formula & symmetry & lab value & functional & remark & energy of formation [eV per atom] \\
\hline
K2PdClBr3 & Amm2 & - & r²SCAN & - & -1.49 \\
YPtNi & Imma & - & r²SCAN & - & -0.87 \\
CaPtIn5 & P4/mmm & - & r²SCAN & - & -0.50 \\
BaSrFeTaO6 & F-43m & - & HSE06 & not the ground state & -2.80 \\
RbCuC2 & P4_2/mmc & - & PBEsol & - & 0.37 \\
chalcostibite copper antimony disulphide & - & formation enthalpy = -126.9 kJ/mol (powder, 298 K, EMF with a Cu+ solid electrolyte) & rVV10 & - & -0.36 \\
CaGa6 & P4/mmm & - & PET-MAD-S 1.6 (machine-learned potential) & - & -0.30 \\
ordered Mg0.75Cd0.25S & R-3m & - & optPBE-vdW & - & -1.38 \\
BaNiZnH6 & P-6m2 & - & HSE06 & - & -0.22 \\
Zn3Sn3SbP5 & Cm & - & HSE06 & doubtful: it includes the strain energy of another functional's geometry & -0.15 \\
TaW2N3 & R32 & - & vdW-DF2 & - & -0.55 \\
Al5N2As3 & Imm2 & - & LDA & doubtful: it includes the strain energy of another functional's geometry & -0.72 \\
Ca3GaAsO3 & P6_3/mmc & - & MACE-MPA-0 (machine-learned potential) & - & -2.02 \\
In2GeSTe2 & P3m1 & - & PBEsol & - & -0.23 \\
Zr3AuZn2 & P4/mmm & - & r²SCAN & - & -0.37 \\
MgCd2ZnTe4 & R3m & - & SG4 & doubtful: it includes the strain energy of another functional's geometry & -0.42 \\
Pd2Sn3 & P-3m1 & - & WC & - & -0.37 \\
MgHg5S2Te4 & P3m1 & - & MACE-MPA-0 (machine-learned potential) & - & -0.26 \\
Sc2InAlGa2N6 & Pm & - & PBEsol & - & -0.85 \\
V8Ir & I4/mmm & - & r2SCAN+SOC & - & -0.26 \\
Zr2GaSb3 & P-4m2 & - & PET-MAD-S 1.6 (machine-learned potential) & - & -0.66 \\
Ru3Ga & Fm-3m & - & r2SCAN+rVV10 & doubtful: it includes the strain energy of another functional's geometry & 0.05 \\
AlGe & Cmc2_1 & - & LDA & - & 0.07 \\
SrFeRhP2 & I-4m2 & - & MACE-MPA-0 (machine-learned potential) & - & -0.87 \\
Fe4Pd3Pt & C222 & - & r²SCAN & - & -0.14 \\
CaY2P & R-3m & - & optB88-vdW & - & -0.77 \\
K4Cu3Ag & Pmm2 & - & AM05 & - & 0.42 \\
ordered Zr0.5Ti0.5NiGe2 & P4mm & - & SCAN+rVV10 & doubtful: it includes the strain energy of another functional's geometry & -0.61 \\
TiNb4AlC2 & P-6m2 & - & PBEsol & - & -0.45 \\
FeIn3 & P42/mnm & - & r²SCAN & doubtful: a missing or small moment may come from starting with too little spin, or none & 0.14 \\
CuYSe2 & P3m1 & - & LDA & - & -0.96 \\
Hf2ZrCN2 & P3m1 & - & r2SCAN+SOC & - & -1.68 \\